Fe4Mn (I4/mmm, tetragonal) / PET-OMat-S (machine-learned potential) / formation energy 0.07 eV per atom
CrNbS4 (P-6m2, hexagonal), at 4 GPa / revPBE+SOC (remark: doubtful) / calculated energy band gap 0.00 eV
B6N5P (Cm) / r2SCAN / bulk elastic modulus 317 GPa
ordered K0.5Na0.5I (R-3m, rhombohedral), -1.5% biaxial strain in the (0001) plane / PET-MAD-S 1.6 (machine-learned potential) / wavenumber of the lowest-lying optical phonon at the Brillouin zone centre (negative if imaginary) 54.91 cm^-1
In2PAs (P-4m2) / PBE / average volume per atom 28.0 Å3/atom
LiVCl4 (I41md) / revPBE (remark: doubtful) / density of states within about 0.4 eV of the Fermi energy 0.488 states/eV per atom / spin polarization ratio near the Fermi energy 100 %
Cr4S3OBr4, sheet, +2% biaxial strain in its plane / LDA (remark: doubtful) / EA 5.61 eV
Cd2Mg5O7 (C2/m, monoclinic) / HSE03 / calculated Eg^dir 3.825 eV
ordered K0.5Li0.5TaO3 (C2, monoclinic), +2% biaxial strain in the (010) plane / PBEsol / average volume per atom 14.1 Å3/atom
B2 CoFe / PBE / average volume per atom 11.6 Å3/atom; vs lab value: volume = 11.66 Å³/atom (diffraction)
Fe2NiPt (Cmmm, orthorhombic) / PBEsol / distance from iron to the furthest atom in its first coordination sphere 2.608 angstrom
germanium telluride, nanosheet, -1% biaxial strain in its plane / PBE / calculated energy band gap 0.42 eV
ordered Zr0.5Ti0.5O2 (P21/m, monoclinic) / PBE0 / calculated Eg^dir 5.158 eV; vs lab value: Zr0.5Ti0.5O2 (alloy, Pbcn): band gap = 3.65 eV (diffuse reflectance at room temperature)
ordered In0.5Ga0.5Se0.5Te0.5 (Ima2, orthorhombic), +1.5% biaxial strain in the (001) plane / MACE-MPA-0 (machine-learned potential) / strain energy 2.028 meV atom⁻¹ / average in-plane stress (σxx + σyy)/2 (tensile > 0) 0.714 GPa
LaMg7 (P4/mmm, tetragonal) / PBE+SOC (remark: doubtful: it includes the strain energy of another functional's geometry) / formation energy -0.04 eV per atom
tetragonal bilayer strontium ruthenate, -2.25% biaxial strain in the (100) plane, other dimensions held / PBE / average nearest-neighbor distance 2.096 angstrom / minimum first-shell coordination distance d_min of O 1.941 angstrom / distance from oxygen to the furthest atom in its first coordination sphere 1.986 angstrom
CuAgCl2 (P4/mmm) / PET-MAD-S 1.6 (machine-learned potential) / average volume per atom 19.1 Å3/atom
barium manganite (P63cm, hexagonal) / LDA+U / max. atomic spin moment ms 2.962 μB; vs lab value: ordered moment = 1.31 μB (for Mn, at 1.7 K, by neutron diffraction, on a powder)
rutile iron(II) fluoride (P42/mnm, tetragonal), -1% uniaxial strain along [100] / r²SCAN0 / net magnetic moment μ 0.00 μB per atom; vs lab value: FeF2 (amorphous): saturation moment per atom = 1.3 μB (film, approximate; saturated at high field, below 21 K, magnetization)
Se11Te (C2, monoclinic), +2.4% biaxial strain in the (001) plane / PBE+D3(BJ) / distance from selenium to the furthest atom in its first coordination sphere 2.620 angstrom / lattice strain perpendicular to the (001) planes -1.335 %
cesium hexabromostannate (Fm-3m, cubic), on the lattice of Cs2SnCl6 / r2SCAN / average nearest-neighbor distance 2.851 angstrom / mean distance between the Br site and its first-shell neighbors 2.607 angstrom
In2Ga2AlSb5 (R3m) / MACE-MPA-0+D3(BJ) (machine-learned potential) / single-crystal elastic constant C44 17.86 GPa / νH 0.314 / empirically estimated Vickers hardness 3.211 GPa / longitudinal acoustic velocity (polycrystalline average) 3.821 km/s / polycrystalline shear wave velocity 1.990 km/s / Debye characteristic temperature from elastic data 210.9 K
Co4NiPd3 (Amm2, orthorhombic), -2% biaxial strain in the (001) plane / WC / density of states within about 0.2 eV of the Fermi energy 0.969 states/eV per atom / spin polarization ratio near the Fermi energy -70.55 % / max. atomic spin moment ms 1.812 μB
Ni4SiGe3 (Pmn21), -1.5% uniaxial strain along [001] / PBEsol / average volume per atom 12.7 Å3/atom